DFT results

PBE gives Au1 Mg2 Ni1 in #123 a volume per atom of 16.2 Å^3/atom.
SevenNet-0+D3(BJ) (machine-learned potential) gives Hf1 S4 Zr1 in #164 (at p = 4 GPa) a volume per atom of 20.0 Å^3/atom.
PBEsol predicts that C1 Mo1 N1 Ti1 in #8 (under biaxial strain of -1.2% in the (001) plane) has a volume per atom of 10.4 Å^3/atom.
When Tl3AsS3 (R3m) is measured, the volume is 26.41 Å³/atom (diffraction). rSCAN predicts that ellisite (Tl3AsS3) has a volume per atom of 27.6 Å^3/atom.